{"compound": "inverse Heusler Fe2CoSi", "space_group": "F-43m", "method": "HSEsol", "magnetic moment per atom [μ_B/atom]": 1.55, "experimental value": "saturation moment per atom 1.3 μB (polycrystal, 1.8 K, SQUID magnetometry)"}
{"compound": "CrPtF6 (chromium platinum fluoride)", "space_group": "P-1", "system": "spins alternating (001) planes", "method": "HISS", "magnetic moment per atom [μ_B/atom]": 0.12}
{"compound": "Hf3VS4Te4", "space_group": "P3m1", "system": "+3.6% shear strain between [11-20] and [0001]", "method": "r2SCAN+rVV10", "magnetic moment per atom [μ_B/atom]": 0.10}
{"compound": "SmFe2C2 (samarium iron carbide)", "space_group": "I4/mmm", "system": "+3% biaxial strain in the (100) plane, other dimensions held", "method": "DFT-PBEsol", "magnetic moment per atom [μ_B/atom]": 1.11}